According to DFT-LDA, ordered Ga0.5Al0.5N [P3m1] ((0001) in-plane biaxial strain of +2.4%) has a V/N of 11.1 Å³/atom. At the r²SCAN level, TaNb3Se8 [Cmmm] shows a V/N of 23.4 Å³/atom. At the GGA-PBE level, anatase HfO2 [I41/amd] shows a V/N of 14.2 Å³/atom. Experiment gives HfO2 (P21/c) a volume of 11.53 Å³/atom (diffraction). At the CHGNet 0.3.0 (machine-learned potential) level, MgCu2S2Se [P3m1] (at 2 GPa) shows a V/N of 19.8 Å³/atom. According to GFN1-xTB (tight binding), ordered In0.6Ga0.4P [I-4m2] (uniaxial [100] strain of -1.2%) has a V/N of 24.4 Å³/atom. According to PET-OMat-S (machine-learned potential), cubic perovskite SrCoO3 [Pm-3m] (+1% biaxial strain in the (001) plane) has a V/N of 11.6 Å³/atom. In experiments on unstrained SrCoO3 (Pm-3m), the volume is 11.23 Å³/atom (diffraction). At the GFN1-xTB (tight binding) level, Sn2Si3Ge5 [Cm] (+2.4% biaxial strain in the (100) plane) shows a V/N of 25.5 Å³/atom. According to r²SCAN, Al2 C3 Zr5 [R-3m] has a V/N of 16.6 Å³/atom. At the PBE+U level, Ba1 Cu1 F6 V1 [P-31c] shows a V/N of 16.8 Å³/atom. At the PBE+D3(BJ) level, Mo1 S3 Se3 W2 [Cm] ((001) in-plane biaxial strain of +0.75%) shows a V/N of 18.8 Å³/atom. According to GGA-PBEsol, ordered In0.25Ga0.75P0.75As0.25 [Cm] ((001) in-plane biaxial strain of -1%) has a V/N of 21.7 Å³/atom. According to GGA-PBEsol, Ba2 Cr1 Mn1 O6 [P4/mmm] (remark: not the ground state) has a V/N of 11.9 Å³/atom. According to PET-MAD-S 1.6 (machine-learned potential), Ba2 In1 Nb1 O6 [P4/mmm] has a V/N of 14.4 Å³/atom. According to rev-vdW-DF2, Ge1 O2 Zn1 [P4/nmm] has a V/N of 13.6 Å³/atom. According to MACE-MPA-0 (machine-learned potential), β-CoAl has a V/N of 11.6 Å³/atom. According to GGA-PBE, Hf1 N2 Nb1 [P4/mmm] has a V/N of 11.2 Å³/atom. According to MEAM (force field), PdNi3 [Cmmm] has a V/N of 12.1 Å³/atom. According to PW91, ordered Cs0.5Rb0.5CdF3 [Fm-3m] (uniaxial [111] strain of +2%) has a V/N of 18.6 Å³/atom. According to rVV10, Ge2 S5 Sb1 V1 [P3m1] has a V/N of 21.2 Å³/atom. At the PET-OMat-S (machine-learned potential) level, Al3 N4 Y1 [P3m1] shows a V/N of 12.4 Å³/atom. According to GGA-PBEsol, WGePbO6 [P2] (at 1 GPa) has a V/N of 18.5 Å³/atom. According to SevenNet-l3i5 (machine-learned potential), N3 Nb2 Si1 [P-3m1] ((0001) in-plane biaxial strain of -1.2%) has a V/N of 9.6 Å³/atom. At the PBE+D3(BJ) level, N2 O1 Si2 [Cmc2_1] ((010) in-plane biaxial strain of +1.5%) shows a V/N of 12.1 Å³/atom. In experiments on unstrained N2 O1 Si2 (Cmc21), the volume is 11.82 Å³/atom (diffraction). At the GGA-PBE level, Pb2 S6 Sc1 Ta1 [Pmna] shows a V/N of 23.2 Å³/atom.